| Formula | Space group | Theory | Remark | Result | experiment |
|---|---|---|---|---|---|
| tetragonal Rb₂Cs₂OAt₂ | I4/mmm | DFT-PBEsol | without LO-TO splitting | highest-frequency Γ mode without LO–TO splitting 244 cm-1 | - |
| cubic Hg₃Te₂Cl₂ | I2₁3 | r2SCAN+D3(BJ) | - | lowest ω_opt(Γ) (< 0 if imaginary) 11.17 cm-1; ε∞ (isotropic average) 6.704; n_avg (long-wavelength limit, mean over directions) 2.589; birefringence n∥ − n⊥ relative to the optic axis 0.000 | refractive index 2.68 (at 700 nm, measured dispersion) |